DFT results

compound  space group  functional  cell volume per atom [Å^3/atom]  experiment
tetragonal Ga2Zr2La  I4/mmm  PBEsol  22.8  -
triclinic SnGeTeS3  P1  PBEsol  28.2  -
tetragonal GeSiC  I4_1md  r2SCAN  14.1  -
CaZrNbVO8  I-4m2  SevenNet-l3i5 (machine-learned potential)  13.8  -
rocksalt hafnium nitride  -  SevenNet-l3i5 (machine-learned potential)  11.7  volume 11.53 Å³/atom (diffraction)
orthorhombic Li2IrMg  Fmmm  r2SCAN  14.5  -
Sr3CaZr4N8  C2/m  MACE-MPA-0 (machine-learned potential)  14.4  -
tetragonal AlFe3Si2  P4/mmm  r2SCAN  10.5  -
tetragonal Mg4Cu4Au  I4/mmm  r2SCAN  15.4  -
orthorhombic SnNi6Rh8Ge  Cmmm  PBEsol  12.8  -
ZrS3  P21/m  r²SCAN+D3(BJ)  20.8  -
monoclinic W6Nb  C2/m  PET-MAD-S 1.6 (machine-learned potential)  16.2  -
rhombohedral CsICl6  R-3m  r2SCAN  32.9  -
HgZnCdSSe2  P1  r2SCAN  25.7  -
C3N2H4I  C2/m  HSE06+D3  12.8  -
tetragonal TaTiGe  I4/mmm  r2SCAN  17.0  -
cubic AlRh2Mn  Fm-3m  r2SCAN  13.6  -
Pb4Sn2S2TeSe3  Cm  PBEsol  27.5  -
orthorhombic NbTiHfSi6  Imm2  PET-OMat-S (machine-learned potential)  15.1  -
hexagonal ZnCuSr  P-62m  r2SCAN  22.3  -
tetragonal Cu3Ag  P4/mmm  PET-OMAD-S (machine-learned potential)  12.7  -
orthorhombic WMoZr3  Cmcm  PET-MAD-S 1.6 (machine-learned potential)  19.9  -
tetragonal Ru2TaGe  I4/mmm  r2SCAN  14.7  -
In4AlAsSb4  I-4m2  PBEsol  32.3  -